Simulation summary

[HSE] BrRb [R3m], constrained to the RbCl lattice: calculated direct gap E_g,dir = 5.583 eV, directionally averaged hole effective mass (harmonic mean) = 1.265 m0 [expt.: unstrained BrRb (Fm-3m): optical gap = 6.6 eV (lowest absorption peak)]
[GGA-PBEsol] BaRuO3 [P63mc]: volume per atom = 14 Å^3/atom [expt.: BaRuO3 (R-3m): volume = 13.78 Å³/atom (diffraction)]
[optB88-vdW] epsilon1-Cu3Ge: density of states within about 0.2 eV of the Fermi energy = 0.267 states/eV per atom
[evGW0@r²SCAN] SrCaSn2O6 [P4/mmm], on the lattice of BaCaSn2O6: calculated direct gap E_g,dir = 3.663 eV
[MACE-MPA-0 (machine-learned potential)] Co3Fe3Pt2 [R-3m]: enthalpy of formation = 0.0 eV per atom
[r²SCAN+D3(BJ)] Hf2Se4Te2V [C2/m], P = 3 GPa: maximum distance from Se to its first-shell neighbors = 2.583 Å, dilatation ΔV/V = -7.362 %
[r²SCAN+D3(BJ)] VPt2Te6 [P-3m1]: theoretical density = 8.817 g/cm^3, average nearest-neighbor distance ⟨d_NN⟩ = 2.706 Å, a-axis lattice constant = 3.989 Å, cell length c = 16.49 Å, mean Te-site bond distance (CN = 3) = 2.708 Å
[MS2] AuGeSb [F-43m]: enthalpy of formation = 0.0 eV per atom
[MACE-MPA-0 (machine-learned potential)] Ge2Si13Sn [P-42m]: G_VRH = 42.68 GPa, Young's modulus (Voigt–Reuss–Hill average) = 108.8 GPa, elastic constant C11 = 119.9 GPa, elastic constant C12 = 59.00 GPa, elastic constant C13 = 61.00 GPa, elastic constant C33 = 120.7 GPa
[GGA-PBEsol] Ag2N2Ti [P-3m1]: elastic constant C33 = 229.1 GPa, elastic constant C44 = 19.08 GPa, Poisson's ratio (Hill) = 0.374, aggregate compressional wave velocity V_P = 5.355 km s⁻¹, polycrystalline transverse sound velocity = 2.401 km s⁻¹, elastic Debye temperature θ_D = 351.0 K
[MS-B86bl] Zn2In2GaGe [P1]: density of states within about 0.2 eV of the Fermi energy = 0.327 states/eV per atom
[Stillinger-Weber (force field)] Hg3SSe5Zn3 [P3m1], +1.2% (0001) biaxial strain: strain energy per atom = 2.544 meV per atom, mean biaxial stress (tension positive) = 1.367 GPa
[PBEsol+DMFT] CrMo2N4Ta [P-3m1], constrained to the Mo2CrRuN4 lattice: largest persistent d-electron local moment in the paramagnet = 1.150 μ_B, largest equal-time local magnetic moment of any d shell = 2.158 μ_B, quasiparticle mass enhancement = 1.829
[HSE] BaO12Sr3Zr4 [P-42m], +1% (001) biaxial strain: calculated electronic band gap = 5.0 eV
[GGA-PBEsol] BaCdTiSe4 [P21/m], -1% biaxial strain in the (100) plane (remark: doubtful): electron band mass = 1.60 m0
[GGA-PBEsol] Mo2Cu3Ni3 [P-6m2]: volume per atom = 12 Å^3/atom
[r²SCAN] Ge4HfNb4Ti2Zr [Amm2], P = 4 GPa: density of states within about 0.4 eV of the Fermi energy = 0.509 states/eV per atom
[optB88-vdW] FeRuTaTl [F-43m] (remark: without LO-TO splitting): highest Γ-point phonon frequency = 216 cm^-1
[WC] Fe4NbRh [F-43m], moments at tetrahedral angles: density of states within about 0.2 eV of the Fermi energy = 1.490 states/eV per atom, max. atomic spin moment m_s = 1.538 μ_B, energy relative to the FM-initialized state = 149.9 meV per Fe atom
[optPBE-vdW] Ga4Al2As3Bi3 [P3m1]: enthalpy of formation = -0.1 eV per atom
[r²SCAN] B2 InTe, P = 1.5 GPa: density of states within about 0.2 eV of the Fermi energy = 0.575 states/eV per atom, mean Fermi velocity ⟨v_F⟩ = 7.527 10⁵ m/s
[MACE-MPA-0 (machine-learned potential)] UPd2Pb2 [I4/mmm] (remark: doubtful: it relaxed to a cell whose proportions differ from the given one's by over 8%): volume per atom = 24 Å^3/atom
[SevenNet-0 (machine-learned potential)] BaO8V3 [P21/m]: volume per atom = 14 Å^3/atom
[r²SCAN+D3(BJ)] C4H6Se [C2/c] (remark: doubtful: two programs disagree under rVV10): a-axis lattice constant = 20.31 Å